- monoclinic TiNbCN (Cm), ε_biax = +1.5% in the (001) plane: DFT (r2SCAN) largest Ti–ligand distance in the first coordination shell 2.241 angstrom, lattice strain perpendicular to the (001) planes -0.946 %
- orthorhombic Sc5InN6 (Cmmm), ε_biax = +1% in the (100) plane: SevenNet-l3i5 (machine-learned potential) elastic strain energy 2.706 meV/atom, mean in-plane stress σ_∥ (positive = tensile) 3.590 GPa
- tetragonal FePtPd3Ni3 (P-4m2), strained +1.5% in shear between [001] and [100]: DFT (PBE) density of electronic states g(E) within roughly 0.2 eV on either side of the Fermi level 1.256 states/eV per atom, DOS spin polarization near E_F -68.10 %, largest local magnetic moment (spin contribution) 3.149 μ_B, elastic strain energy 0.806 meV/atom, shear component of the stress tensor 1.286 GPa
- orthorhombic Si2P2O (Cmc21), biaxially strained by +2% in the (001) plane, cell otherwise fixed: PBE+D4 (remark: doubtful: the k-points may have missed a band edge, or a crossing of bands) effective mass of electrons 0.41 m_0
- GeSi5C5Sn (P3m1), -0.5% biaxial strain in the (0001) plane: DFT (PBE) density of electronic states g(E) within roughly 0.4 eV on either side of the Fermi level 0.126 states/eV per atom, elastic strain energy 0.654 meV/atom, mean in-plane stress σ_∥ (positive = tensile) -1.769 GPa
- In4AuAlAs5P (Cm): DFT (PBE) density 5.534 g/cm³, average nearest-neighbor distance 2.558 angstrom, unit cell dimension a 18.36 angstrom, b-axis lattice constant 4.265 angstrom, length of lattice vector c 8.594 angstrom, conventional unit cell angle β 103.8 °
- trigonal NaAsSeTe (P3m1): MACE-MPA-0 (machine-learned potential) cell volume per atom 33.8 Å3/atom
- orthorhombic ZrWSi4 (F222): MACE-MPA-0 (machine-learned potential) B_0 175 GPa
- Sc4Ga3BN8 (Pm), at 1.5 GPa: DFT (PBE) theoretical minimum vertical band gap 2.340 eV
- tetragonal VW2MoSi8 (P4/mmm): PET-OMat-S (machine-learned potential) stiffness matrix element C44 172.5 GPa
- HfZrVSe6, nanosheet, biaxially strained in plane by +1%: DFT (PBEsol) theoretical E_g 0.00 eV
- K2NiF4-type Sr2ZrO4: DFT (PBE) (remark: doubtful) effective mass of electrons 0.54 m_0
- rhombohedral Cd2SeTe (R3m), biaxially strained by +2% in the (0001) plane, cell otherwise fixed: DFT (PBE) (remark: without LO-TO splitting) top zone-centre optical mode 156 cm⁻¹
- rhombohedral antimony tritelluride (R-3m): DFT (LDA) cell volume per atom 31.3 Å3/atom [experiment: volume = 31.97 Å³/atom (302 K, diffraction)]
- monoclinic CrTa2O7 (Cm): DFT (r2SCAN) net magnetic moment μ 0.20 μ_B/atom
- ZrO2 (P42/nmc), +1.5% shear strain between [001] and [100]: DFT (PBE) average nearest-neighbor distance 2.077 angstrom, shortest Zr nearest-neighbour distance 2.075 angstrom, largest Zr–ligand distance in the first coordination shell 2.083 angstrom